Li2PbS2Se (Cmc21, #36) | LAK | direction-averaged hole mass m_h (harmonic mean): 0.768 mₑ
ordered SrSe0.75Te0.25 (I4/mmm, #139) | HSE06 hybrid DFT | VRH shear modulus G: 26.77 GPa | Young's modulus (Voigt–Reuss–Hill average): 65.92 GPa | c11: 93.13 GPa | c12: 14.18 GPa | c13: 14.57 GPa | c33: 94.99 GPa
Al5BN3As3 (P3m1, #156), neutral Al vacancy (site 5 of 5), 48-atom cell, from the pure elements | HSE06 hybrid DFT (remark: doubtful: it includes the strain energy of another functional's geometry) | formation energy: 0.2 eV
ordered Zr0.25Ti0.75O2 (P-4m2, #115), neutral Ti vacancy (site 1 of 2), 48-atom cell, from the pure elements | SevenNet-l3i5 (machine-learned potential) | formation energy: 14.5 eV
ScTiCu4Al2 (P4/mmm), neutral Cu-on-Al antisite (8-fold site), 32-atom cell | HSE06 hybrid DFT | density of states N(E) averaged over approximately E_F ± 0.4 eV: 0.268 states/eV per atom
CdGeO3 (C2/c), (001) surface, 10.5 Å film | HSE06 hybrid DFT | calculated bandgap: 2.9 eV
LaY4Ag (P4/mmm, #123), (101) surface, 10.4 Å film | r2SCAN+SOC | E_vac − E_F: 3.0 eV
CsCuC2 (P42/mmc, #131), neutral Cu vacancy, 32-atom cell | N12-SX (remark: doubtful: differences from other cells or methods may come from unequal k-meshes, smearings or other settings) | max. atomic spin moment m_s: 0.320 μ_B
BaMnFeAs2 (I-4m2, #119), (100) surface, 7.9 Å film | WC | E_vac − E_F: 3.4 eV
ordered Hf0.5Ti0.5TaGe (I4mm, #107), (100) surface, 7.6 Å film | DFT (PBEsol) | density of states N(E) averaged over approximately E_F ± 0.2 eV: 1.109 states/eV per atom
Y2ScIn3Se6 (C2/m, #12) | DFT-LDA (remark: doubtful: it includes the strain energy of another functional's geometry) | formation energy: -1.2 eV atom⁻¹
K4AgAuP2 (C2/m), neutral P-on-Ag antisite, 32-atom cell | r2SCAN meta-GGA | greatest distance moved by any host atom: 0.461 angstrom
ordered Ta1.5Nb0.5O3 (P-1, #2) | HSE06 hybrid DFT | mass density: 8.960 g cm⁻³ | ⟨d_NN⟩: 2.016 angstrom | lattice parameter a: 6.695 angstrom | cell length b: 6.707 angstrom | c-axis lattice parameter: 6.716 angstrom | average distance between Nb and its 5 nearest neighbours: 2.181 angstrom
Ba2CN2Br2 (C2/m), (010) surface, 9.2 Å film | HSEsol (remark: doubtful: it includes the strain energy of another functional's geometry) | surface energy γ: 0.3 J m-2
Hf4AuZnC2 (P-6m2, #187), B substitutional on C, 1 in 8 | r2SCAN meta-GGA | lattice parameter a: 3.282 angstrom | c-axis lattice parameter: 14.11 angstrom | mean dopant-site bond length (CN = 6): 2.316 angstrom | relative change in mean atomic volume: 0.760 %
SrThBr6 (Pmma, #51), two-dimensional (2D) nanosheet, 1 layer | rVV10 | EA: 4.4 eV
Zr2GaC (P63/mmc), (10-10) surface, 14.3 Å film | DFT (PBEsol) | ⟨d_NN⟩: 2.401 angstrom | slab thickness between the outermost nuclei: 12.88 angstrom | shortest interatomic distance d_min: 2.189 angstrom
ordered Cd0.6Hg0.4Se0.2Te0.8 (R3m, #160) | PBEsol+D3(BJ) (remark: doubtful: it includes the strain energy of another functional's geometry) | formation energy: -0.2 eV atom⁻¹
YRe4Si2 (P42/mnm, #136), (001) surface, 8.2 Å film | PET-MAD-S 1.6 (machine-learned potential) | surface energy γ: 3.0 J m-2
ScVO3 (R-3, #148), (10-11) surface, 8.5 Å film | AM05 (remark: doubtful: it includes the strain energy of another functional's geometry) | surface energy γ: 1.8 J m-2
A15 V3Au (Pm-3n, #223) | r2SCAN meta-GGA | density of states N(E) averaged over approximately E_F ± 0.4 eV: 1.333 states/eV per atom
VGe2O6 (C2/c, #15), (001) surface, 10.4 Å film | HSE12s (remark: doubtful: the run may have ended in a false, metastable or unconverged electronic or spin state) | calculated bandgap: 0.0 eV
AgBSe2 (I-42d, #122), (110) surface, 10.0 Å film | TM | calculated minimum direct band gap: 1.763 eV
HP3-SiS2 | WC | formation energy: -0.7 eV atom⁻¹ [measured: SiS2 (Ibam): formation enthalpy -250 kJ/mol (298 K, thermochemical tables)]
Y2Pt2Bi (P4/mbm, #127) | PET-OMAD-S (machine-learned potential) | atomic volume: 22 Å³ per atom
L12 VCo3 | DFT-LDA | density of states N(E) averaged over approximately E_F ± 0.4 eV: 1.052 states/eV per atom
La3GaO (P4/mmm), (110) surface, 10.7 Å film | HSE06 hybrid DFT | calculated bandgap: 0.0 eV
Ti4GaGeN2 (P-6m2, #187), (11-20) surface, 4.5 Å film | r2SCAN meta-GGA | ⟨d_NN⟩: 2.150 angstrom | slab thickness between the outermost nuclei: 2.892 angstrom | shortest interatomic distance d_min: 1.929 angstrom
half-Heusler HfIrSb, Nb substitutional on Hf, 1 in 16 | r2SCAN meta-GGA | lattice parameter a: 6.297 angstrom | mean dopant-site bond length (CN = 4): 2.690 angstrom | relative change in mean atomic volume: -0.137 %
Hf5PtZn4 (P4/mmm), Al substituting for Zn (next to 8 Hf, 1 Pt and 5 Zn), 1 in 16 | HSE06 hybrid DFT | density of states N(E) averaged over approximately E_F ± 0.4 eV: 0.433 states/eV per atom
ordered Mg0.125Cd0.5Zn0.375S (Cm, #8), Cu substitutional on Cd (site 3 of 4), 12.5% Cu | DFT (PBEsol) (remark: doubtful: the moment doesn't fit the electron count, so bands are partly filled on this k-mesh) | calculated largest gap near E_F: 1.201 eV | calculated HOMO-LUMO energy gap ΔE_HL: 0.000 eV
ordered W0.5Mo0.5Ge0.5Si1.5 (Cmcm, #63), (010) surface, 4.0 Å film | r2SCAN+D3(BJ)+SOC | E_vac − E_F: 4.7 eV